ordered CdS0.25Se0.5Te0.25 (No. 6), ε_biax = +1% in the (001) plane
functional: Stillinger-Weber (force field)
strain energy: 1.749 meV/atom
average in-plane stress (tensile positive): 0.986 GPa

LiSnVF6 (No. 149)
functional: r²SCAN
calculated gap between occupied and unoccupied bands at the sampled k-points (may overestimate the band gap, reported as 0 below 0.1 eV): 0.92 eV

wurtzite GaAs (P63mc), +3% biaxial strain in the (0001) plane
functional: Tersoff (force field)
remark: without LO-TO splitting
ω_max(Γ): 335 cm⁻¹
experiment: GaAs (P63mc): highest zone-centre phonon = 267 cm⁻¹ (nanostructure, Raman scattering at room temperature)

ordered Mg0.2Zn0.8O (No. 12), ε_biax = -1.5% in the (001) plane
functional: r2SCAN+D4
calculated smallest direct gap: 2.399 eV
experiment: Mg0.2Zn0.8O (alloy, Fm-3m): smallest direct gap = 4.73 eV (film, abstract says band gap)